Computed values

compound	symmetry	system	theory	remark	result	lab value
WMoSe4	Pmmn	-4.5% uniaxial strain along [001], other dimensions held	PBE0	-	calculated minimum direct band gap 2.182 eV	unstrained WMoSe4 (alloy, P63/mmc): smallest direct gap 1.6 eV (80 K, reflectance)
ZrCl4	P2/c	-3.6% biaxial strain in the (001) plane, other dimensions held	HSE06@PBE	-	calculated minimum direct band gap 5.049 eV	-
FeSi-type RuSi	P213	-	PBE0	doubtful: the step to a band edge, which was taken from another method's bands, may not hold here	calculated minimum direct band gap 1.419 eV	band gap 0.26 eV (electrical transport)
rutile-type FeF2	-	+0.5% axial strain in the [001] direction	r²SCAN0	-	calculated minimum direct band gap 4.858 eV; largest single-site spin moment (m_max) 3.761 μB	unstrained FeF2 (P42/mnm): ordered moment 4 μB (for Fe, 23 K)
half-Heusler TiCoAs	F-43m	at 5 GPa	HSE06	-	calculated minimum direct band gap 2.996 eV	-
argutite (GeO2)	-	-2% axial strain in the [100] direction	HSE06+D3(BJ)	-	calculated minimum direct band gap 3.630 eV	unstrained GeO2 (rutile, P42/mnm): band gap 4.68 eV
PbSe	Fm-3m	on the lattice of PbS	r2SCAN	-	calculated minimum direct band gap 0.262 eV	unstrained PbSe (rocksalt, Fm-3m): smallest direct gap 0.29 eV (300 K)
Ga2AlBN4	Cm	at 4.5 GPa	HSE06	-	calculated minimum direct band gap 3.031 eV	-
monoclinic GaB4P5	Cm	+1.2% isotropic strain within the (001) plane	PBEsol	-	calculated minimum direct band gap 0.528 eV	-
hexagonal SnC	P63mc	initial space group P63mc, form 2	HSE06+D3(BJ)	-	calculated minimum direct band gap 1.484 eV	-
LuScGa2O6	P-3m1	-	HSE06	-	calculated minimum direct band gap 4.760 eV	-
Al4TeSe2S	P3m1	+0.8% uniaxial strain along [1-100]	LDA	-	calculated minimum direct band gap 1.141 eV	-